Calculated properties

NaCl-type thorium nitride by HSEsol -> unit-cell parameter a 5.116 angstrom; vs experiment: a = 5.159 Å (NaCl type, 298 K, melted, up to 1.2% oxygen impurity, Debye-Scherrer X-ray diffraction)
CeClMoO4 [No. 7] by rev-vdW-DF2 -> volume per atom 15.3 Å³ per atom; vs experiment: volume 15.71 Å³/atom (297 K, diffraction)
natalyite (NaO6Si2V) by revPBE -> formation enthalpy -2.37 eV/atom
DyNiSb [F-43m], on the r2SCAN structure by B3LYP (remark: 4f levels left out) -> calculated min. direct gap 1.92 eV
lanthanum copper oxyselenide [No. 129] by rev-vdW-DF2 -> volume per atom 17.9 Å³ per atom; vs experiment: volume 18.19 Å³/atom (diffraction)
zircon-type erbium vanadate by vdW-DF-cx -> formation enthalpy -3.15 eV/atom
Nb2S11Tl4 [No. 2] by LAK -> unit-cell parameter a 8.128 angstrom, b lattice parameter 9.124 angstrom, unit-cell parameter c 13.686 angstrom, angle between the b and c axes 71.92 °, beta 88.70 °, unit cell angle ∠(a, b) 85.74 °
Ag2Cs2S4Ti [No. 132] by rev-vdW-DF2 -> formation enthalpy -1.08 eV/atom
CoPS3 [C2/m] by revTPSS (remark: it relaxed far from the starting structure) -> unit-cell parameter a 5.725 angstrom, b lattice parameter 9.921 angstrom, unit-cell parameter c 8.202 angstrom, beta 104.84 °; vs experiment: a = 5.901 Å (on the paper's own axes)
Heusler AlMn2V by RPBE -> spin magnetic moment of Mn 1.48 μ_B, spin magnetic moment of V 0.89 μ_B; vs experiment: ordered moment 1.5 μB (for Mn, give or take 0.3, by neutron diffraction), ordered moment 0.9 μB (for V, by neutron diffraction)
ZnWO4 [P2/c] by RPBE (remark: it relaxed far from the starting structure) -> highest Γ-point phonon frequency including LO-TO splitting 878 cm⁻¹
Ba2GdInSe5 [No. 36] by rVV10 -> volume per atom 30.9 Å³ per atom; vs experiment: volume 29.57 Å³/atom (153 K, diffraction)
body-centered cubic vanadium metal by MS2 -> magnetization M 0.00 μB/atom
Bi2CdS4 [No. 12] by r2SCAN0 -> unit-cell parameter a 13.131 angstrom, b lattice parameter 3.969 angstrom, unit-cell parameter c 15.061 angstrom, beta 115.25 °; vs experiment: a = 13.12, b = 3.986, c = 14.623 Å (single crystal, 296.2 K, single-crystal X-ray diffraction, on the paper's own axes)
trinickel silicide [No. 221] by optB86b-vdW -> volume per atom 10.6 Å³ per atom
trichromium dicarbide [No. 62] by r2SCAN+rVV10 -> unit-cell parameter a 5.525 angstrom, b lattice parameter 2.790 angstrom, unit-cell parameter c 11.467 angstrom; vs experiment: a = 5.533, b = 2.829, c = 11.472 Å (diffraction, on the paper's own axes)
S3SnZr [No. 62] by r2SCAN -> unit-cell parameter a 9.466 angstrom, b lattice parameter 3.742 angstrom, unit-cell parameter c 14.101 angstrom; vs experiment: a = 9.188, b = 3.717, c = 13.839 Å (295 K, diffraction, on the paper's own axes)
Cs2PdSe8 [I41/acd], on the r2SCAN+rVV10 structure by r2SCAN with spin-orbit coupling -> calculated E_gap 1.39 eV
bcc elemental iron [No. 229] by vdW-DF3-opt2 -> magnetization M 2.15 μB/atom; vs experiment: saturation moment per atom 2.22 μB (magnetization)
rutile nickelous fluoride by revPBE -> calculated min. direct gap 1.44 eV; vs experiment: band gap 9.0 eV
HoPt3 [No. 221] by r2SCAN+D3 -> formation enthalpy -1.14 eV/atom
Ba5Ta4O15 [P-3m1] by r2SCAN (remark: of the electrons alone, at long wavelengths) -> refraction index 2.09, birefringence Δn 0.107
corundum-type dititanium trioxide [No. 167] by rVV10 -> magnetization M 0.00 μB/atom
fergusonite samarium orthoniobate by HSEsol -> unit-cell parameter a 7.067 angstrom, b lattice parameter 11.056 angstrom, unit-cell parameter c 5.075 angstrom, beta 130.79 °; vs experiment: b = 11.18 Å (powder XRD, on the paper's own axes)